DFT results

| Compound | Space group | lab value | Theory | Remark | Result |
|---|---|---|---|---|---|
| Cs5Cu2In2ReSe10 | C2/c | - | HSE | - | theoretical least direct gap 0.89 eV; theoretical band gap with spin-orbit coupling 0.87 eV |
| SrI2 (strontium diiodide) | P42/mnm | SrI2 (Pbca): density 4549 kg/m³ (298 K) | HSE | - | theoretical least direct gap 4.83 eV; theoretical band gap with spin-orbit coupling 4.72 eV; density 3.82 g/cm³; energy above competing phases 23 meV/atom |
| Cs3KAu2Br2 | P4/mmm | - | HSE | - | theoretical least direct gap 1.89 eV; theoretical band gap with spin-orbit coupling 1.06 eV |
| Sn2GeO6 | P321 | - | HSE | - | theoretical least direct gap 3.37 eV; theoretical band gap with spin-orbit coupling 3.37 eV |
| V2O3(SO4)2 | R32 | - | HSE | - | theoretical least direct gap 1.82 eV |
| KGdSnO4 | P-421m | - | HSE | - | theoretical least direct gap 3.77 eV |
| Ba2NiIrO6 | P-6m2 | - | r2SCAN+U | - | theoretical least direct gap 0.29 eV |
| SmScO3 (samarium scandium oxide) | Pnma | SmScO3 (Pnma): band gap 5.55 eV (film, ellipsometry) | HSE | 4f levels left out | theoretical least direct gap 6.23 eV |